[r2SCAN] Ba2TiSnO6 (Fm-3m), Ga on the Sn site (Ga_Sn), 1/4 substitution: lattice constant a = 8.106 Å, ⟨d⟩ from the doped site to its 6 NNs = 2.058 Å, volumetric strain based on volume per atom = -0.949 %
[PBEsol] K4SeTe (R-3m), I on the Se site (I_Se), I doping level: 25%: lattice constant a = 5.642 Å, unit-cell edge length c = 27.49 Å, ⟨d⟩ from the doped site to its 8 NNs = 3.647 Å, volumetric strain based on volume per atom = 5.176 %
[rev-vdW-DF2] orthorhombic germanium selenide: lattice constant a = 10.98 Å, b = 3.885 Å, unit-cell edge length c = 4.389 Å, density ρ = 5.379 g/cm3, avg. NN distance r_NN = 2.589 Å, mean interlayer spacing ⟨d⟩ = 5.490 Å; vs experiment: a = 10.842, b = 3.839, c = 4.395 Å (295 K, powder XRD, on the paper's own axes), density = 5.6 g/cm³ (orthorhombic, 298 K)
[PBE+D3(BJ)] WMo2S3Se3 (Cm): lattice constant a = 12.48 Å, b = 3.218 Å, unit-cell edge length c = 9.661 Å
[PBEsol] zirconia (Pnma): lattice constant a = 6.490 Å, b = 4.005 Å, unit-cell edge length c = 9.678 Å, density ρ = 3.253 g/cm3, avg. NN distance r_NN = 1.992 Å, shortest nearest-neighbor distance = 1.949 Å; vs experiment: ZrO2 (monoclinic, P21/c): density = 5.65 g/cm³
[r2SCAN] Ir2Se3 (Pbcn), Co substituting for Ir, 6.25% Co: lattice constant a = 8.950 Å, b = 6.334 Å, unit-cell edge length c = 6.473 Å, ⟨d⟩ from the doped site to its 6 NNs = 2.451 Å, volumetric strain based on volume per atom = -0.649 %
[PBEsol] In3AsSb2 (P-3m1): lattice constant a = 4.123 Å, unit-cell edge length c = 10.54 Å, density ρ = 7.097 g/cm3, avg. NN distance r_NN = 2.916 Å, shortest nearest-neighbor distance = 2.840 Å
[PBE] MgZnSi2O6 (R3), Ga on the Si site (Ga_Si) (site 2 of 2), Ga doping level: 12.5%: lattice constant a = 4.839 Å, unit-cell edge length c = 13.86 Å, ⟨d⟩ from the doped site to its 6 NNs = 1.978 Å, volumetric strain based on volume per atom = 1.867 %
[PBE] Ta2WMoN4 (P-6m2), Pb on the W site (Pb_W), 1/4 substitution: lattice constant a = 2.928 Å, unit-cell edge length c = 11.72 Å, ⟨d⟩ from the doped site to its 6 NNs = 2.392 Å, volumetric strain based on volume per atom = 3.169 %
[r2SCAN+D3(BJ)] W2SSe3 (P-1): lattice constant a = 3.266 Å, b = 5.652 Å, unit-cell edge length c = 13.32 Å
[PBEsol] In2GaP3 (Imm2): lattice constant a = 4.044 Å, b = 12.15 Å, unit-cell edge length c = 5.741 Å, density ρ = 4.619 g/cm3, avg. NN distance r_NN = 2.420 Å, shortest nearest-neighbor distance = 2.354 Å
[PBEsol] Ti3MoSi3Ge (Pmm2), Ga substituting for Si (site 3 of 3), under -2.4% of biaxial strain in the (001) plane (on the ordered crystal's own axes), 8.33% Ga: lattice constant a = 3.415 Å, b = 4.316 Å, unit-cell edge length c = 7.760 Å, ⟨d⟩ from the doped site to its 12 NNs = 2.755 Å, volumetric strain based on volume per atom = 0.462 %